Calculated properties

compound & space group & case & theory & result & observed \\
\hline
Ca3Sc2O6 & I4/mmm & - & HSE06 hybrid DFT & lowest q = 0 optical phonon frequency ν$_{opt}$ (minus sign if imaginary) -106.4 cm^-1 & - \\
B2 ruthenium aluminide & Pm$\bar{3}$m, cubic & biaxial ε$_∥$ = +1.5%, (110) plane & r2SCAN+SOC & density of states within about 0.2 eV of the Fermi energy 0.768 states/eV per atom; average Fermi velocity 5.617 10⁵ m/s & - \\
AuY$_2$LiO$_2$Te$_2$ & P$\bar{4}$m2, tetragonal & - & MACE-MPA-0 (machine-learned potential) & incompressibility 66 GPa & - \\
GeSi$_2$ & P$\bar{3}$m1, trigonal & biaxial ε$_∥$ = +1%, (0001) plane & WC & elastic strain energy 2.571 meV atom⁻¹; average in-plane normal stress (+ tensile, − compressive) 1.960 GPa & - \\
1T-PtS2 & P-3m1 & - & r2SCAN+D3(BJ) & V/N 19 Å^3/atom & volume 18.26 Å³/atom (diffraction) \\
AgPt$_4$Cd$_3$ & I4/mmm, tetragonal & - & PET-OMAD-S (machine-learned potential) & lowest q = 0 optical phonon frequency ν$_{opt}$ (minus sign if imaginary) 73.04 cm^-1 & - \\
AlHfBi & P4/nmm & on the lattice of MgHfBi & HSE06 hybrid DFT & lowest q = 0 optical phonon frequency ν$_{opt}$ (minus sign if imaginary) 55.99 cm^-1 & - \\
ZnLiBa$_4$ & P4/mmm, tetragonal & - & PET-OMat-S (machine-learned potential) & V/N 46 Å^3/atom & - \\